Cu2InSeS2 in Cc, Sb substituting for Se, 1 in 6 by BEEF-vdW (remark: doubtful: it includes the strain energy of another functional's geometry) -> substitution energy 0.99 eV
P4 Sb1 Y5 in R-3m by HSE06 hybrid DFT -> calculated E_gap 0.00 eV
O4 Sn3(100) surface in Pbam, 18.2 Å thick film by r2SCAN meta-GGA -> IP 5.34 eV
Lu2Si2O7 in C2/m, La substituting for Lu, 1 in 6 by HSE06 hybrid DFT -> substitution energy 0.21 eV
Te2Se in R3m, sheet, 2 layers by HSE06+D3(BJ) -> calculated min. direct gap 0.970 eV, hole effective mass (harmonic mean over directions) 0.741 m0
Co3 V1 Zr2 in P6_3/mmc by AM05 -> D(E) averaged from about 0.4 eV below to about 0.4 eV above E_F 1.125 states/eV per atom
Bi1 C1 Sc2 Y1 in P2/m, germanium-for-bismuth substitution, 1/6 substitution by vdW-DF3-opt1 (remark: doubtful: it includes the strain energy of another functional's geometry) -> substitution energy -0.23 eV
Ir1 P1 Zr1(100) surface in Pnma, 13.0 Å thick film by GGA-PBEsol -> work function Φ 4.57 eV
Cd1 Mg1 Te4 Zn2 in Amm2 by HSE06 hybrid DFT -> calculated widest DOS gap near the Fermi level E_F 2.071 eV, calculated E_gap (HOMO-LUMO) 2.071 eV
In1 O3 Y1 in P6_3cm, lead-for-yttrium substitution (site 2 of 2), 1/6 substitution by HSE06 hybrid DFT -> calculated E_gap (HOMO-LUMO) 0.795 eV, total spin moment m_s of the cell 0.999 Bohr magnetons, maximum site-projected spin moment 0.282 Bohr magnetons
Pt2 S1 Se7 Ti2 in P3m1, neutral sulfur antisite on the selenium site (site 4 of 7), 36-atom cell, μ_i = μ_i(pure element) by PET-OMat-S (machine-learned potential) (remark: doubtful: it includes the strain energy of another functional's geometry) -> defect formation enthalpy ΔH_f -0.03 eV
Cl1 Er1 H2 O2 in P2_1/m, lutetium-for-erbium substitution, 1/4 substitution by GGA-PBEsol -> total spin moment m_s of the cell 9 Bohr magnetons, maximum site-projected spin moment 2.881 Bohr magnetons
As4 Bi1 La5 in R-3m by r2SCAN meta-GGA -> D(E) averaged from about 0.4 eV below to about 0.4 eV above E_F 0.154 states/eV per atom
Sc2GeSe4 in R3m, neutral Se vacancy (site 1 of 4), 28-atom cell by r2SCAN+rVV10 -> average outward breathing displacement of the defect's nearest neighbours -0.107 angstrom, maximum host-atom displacement Δr_max 0.236 angstrom
Ga2 Sc1 Zn2(100) surface in I4/mmm, 3.9 Å thick film by DFT-LDA -> work function Φ 4.22 eV
Br4 Fe1 Tl1(001) surface in Pnna, 15.2 Å thick film by HISS (remark: not the ground state; doubtful: it includes the strain energy of another functional's geometry) -> surface energy σ 0.03 J m-2
Mn1 Pt2 Se6 in C2/m, 2D slab, 1 layer thick by DFT-LDA -> maximum site-projected spin moment 2.972 Bohr magnetons
Ag1 Rh2 Zn3 in Cmmm by GGA-PBEsol -> mean atomic volume 13.7 Å3/atom
Cu1 Ga1 Se2 in I-42m by HSE06 hybrid DFT -> isotropic shear modulus μ (Hill approximation) 9.25 GPa, aggregate Young's modulus Y (VRH) 25.20 GPa, elastic stiffness constant C11 69.66 GPa, elastic stiffness constant C12 56.15 GPa, elastic stiffness constant C13 16.18 GPa, elastic stiffness constant C33 24.07 GPa
Te(010) surface in P2_12_12_1, 8.5 Å thick film by HISS+SOC -> IP 4.98 eV [experiment: Te (P3121): ionisation energy 4.9 eV (sum of gap and electron affinity)]
Sr2ScO3Cl in P4/nmm, (100) surface, 6.1 Å film by MACE-MPA-0 (machine-learned potential) -> surface energy σ 0.76 J m-2
Cd2Zn3S3Se2 in Imm2, neutral S interstitial, 30-atom cell, from the pure elements by MACE-MPA-0 (machine-learned potential) -> defect formation enthalpy ΔH_f 1.38 eV
I1 Te1 V1 in P2_1/m, 2D slab, 2 layers thick by rev-vdW-DF2 -> maximum site-projected spin moment 1.977 Bohr magnetons
Ca2 Cl1 H3 in P-3m1 by GGA-PBEsol -> isotropic shear modulus μ (Hill approximation) 32.00 GPa, aggregate Young's modulus Y (VRH) 78.71 GPa, elastic stiffness constant C11 98.77 GPa, elastic stiffness constant C12 37.98 GPa, elastic stiffness constant C13 20.03 GPa, elastic stiffness constant C33 87.46 GPa
La4 Ni3 Pt1 Sn2 in Cm by vdW-DF-cx -> D(E) averaged from about 0.4 eV below to about 0.4 eV above E_F 0.776 states/eV per atom
Ru4 Sc1 Zr3 in R-3m by GGA-PBEsol -> lowest q = 0 optical phonon frequency ν_opt (minus sign if imaginary) 133.5 1/cm
Al6 Nb1 W1 in C2/m, neutral aluminum vacancy (next to 8 Al, 2 Nb and 2 W), 24-atom cell, μ_i = μ_i(pure element) by optB88-vdW (remark: doubtful: it includes the strain energy of another functional's geometry) -> defect formation enthalpy ΔH_f 0.48 eV
Ba1 Be1 H1 P1(11-20) surface in P3m1, 17.9 Å thick film by vdW-DF3-opt1 (remark: doubtful: it includes the strain energy of another functional's geometry) -> surface energy σ 0.75 J m-2
ilmenite-type NiTiO3 by HISS (remark: not the ground state) -> calculated widest DOS gap near the Fermi level E_F 4.961 eV, calculated E_gap (HOMO-LUMO) 4.961 eV, maximum site-projected spin moment 1.768 Bohr magnetons [experiment: ordered moment 2.25 μB (powder, for Ni, neutron diffraction)]
Cr1 In1 O3(10-11) surface in R-3, 8.6 Å thick film by HSE06 hybrid DFT -> maximum site-projected spin moment 2.534 Bohr magnetons
Ni1 Rh1 Zn2(110) surface in Fm-3m, 6.2 Å thick film by DFT-LDA -> work function Φ 5.06 eV
Ga4Al2PAs5 in P1, neutral As-on-Al antisite (site 1 of 2), 24-atom cell, from the pure elements by r2SCAN+rVV10 (remark: doubtful: it includes the strain energy of another functional's geometry) -> defect formation enthalpy ΔH_f 2.80 eV